| Crystal | Symmetry | Case | Method | Remark | Result | measured |
|---|---|---|---|---|---|---|
| ZrTaSi2 | Pmm2 | - | PET-OMAD-S (machine-learned potential) | doubtful: it relaxed to a cell whose proportions differ from the given one's by over 8%; without LO-TO splitting | highest phonon wavenumber at q = 0 (without LO–TO splitting) 410 cm-1 | - |
| orthorhombic Ca$_2$Si | Pnma, #62 | sheared by +1.8% between the [100] and [010] axes | HSE06@PBE | - | computed band gap 0.7 eV | unstrained Ca2Si (Pnma): band gap = 0.9 eV (298 K, from conductivity slope or optical absorption edge, not stated which) |
| HfNiSi4 | R-3m | - | MACE-MPA-0 (machine-learned potential) | - | Hill-averaged shear modulus G$_H$ 58.32 GPa; Young's modulus (Voigt–Reuss–Hill average) 148.7 GPa; C11 158.7 GPa; C12 68.72 GPa; C13 75.05 GPa; C33 264.4 GPa | - |
| fcc Ir | - | - | GFN1-xTB (tight binding) | - | Hill-averaged shear modulus G$_H$ 108.5 GPa; Young's modulus (Voigt–Reuss–Hill average) 277.8 GPa; C11 348.1 GPa; C12 142.0 GPa; C44 112.2 GPa; ν$_{VRH}$ 0.280 | shear modulus = 210 GPa (fcc, 298 K, annealed), Young's modulus = 530 GPa (fcc, approximate), C11 = 596 GPa (0 K), C12 = 242 GPa (single crystal, 300 K), C44 = 256 GPa (single crystal, 300 K), Poisson's ratio = 0.2495 (cubic, 298 K) |
| S$_3$SeTaW | Cm, #8 | - | PBE+D3(BJ) | - | average nearest-neighbor distance at the 6-coordinate Ta site 2.481 Å | - |
| Sb2O3 | Fd-3m | - | r2SCAN+D4 | - | E$_f$ -1.5 eV atom⁻¹ | formation enthalpy = -1.469 eV/atom (cubic, 298 K) |
| Pb6SiC5 | Cm | - | PBEsol | - | density of electronic states g(E) within roughly 0.4 eV on either side of the Fermi level 0.338 states/eV per atom | - |
| BiNaS$_2$ | Fdd2, #43 | - | PBE | doubtful: it includes the strain energy of another functional's geometry | energy per atom referenced to the P4/mmm structure -76.36 meV per atom | - |
| Al$_2$SSe$_3$Tl$_2$ | P3m1, #156 | -1.6% uniaxial strain parallel to [1$\bar{1}$00] | PBE+D3(BJ) | - | unit-cell edge length a 3.826 Å; unit-cell parameter c 16.21 Å; calculated density 5.852 g cm⁻³; mean NN distance 2.545 Å; shortest Al–X distance (X in the first shell) 2.462 Å; maximum distance from Al to its first-shell neighbors 2.641 Å | - |
| Cd$_3$SSe$_2$ | I$\bar{4}$m2, #119 | - | Stillinger-Weber (force field) | - | cell volume per atom 27 Å^3/atom | - |
| InN$_4$ScY$_2$ | R3m, #160 | - | r2SCAN | - | conduction-band effective mass 0.40 mₑ | - |
| GaIn2P2As | P3m1 | - | MACE-MPA-0 (machine-learned potential) | - | cell volume per atom 26 Å^3/atom | - |
| AlN$_2$Sc | P4/mmm, #123 | ε$_{biax}$ = -2% in the (001) plane | PBE | - | wavenumber of the lowest-lying optical phonon at the Brillouin zone centre (negative if imaginary) -117.1 cm-1 | - |
| CdCl$_2$ | Fm$\bar{3}$m, #225 | - | PBE+D3(BJ) | without LO-TO splitting | highest phonon wavenumber at q = 0 (without LO–TO splitting) 200 cm-1 | - |
| CTa | P6$_3$/mmc, #194 | - | SCAN | - | density of electronic states g(E) within roughly 0.2 eV on either side of the Fermi level 0.399 states/eV per atom; ⟨v$_F$⟩ 6.871 10⁵ m/s | - |
| GaInO$_2$ | P4mm, #99 | - | rev-vdW-DF2 | - | E$_f$ -1.2 eV atom⁻¹ | - |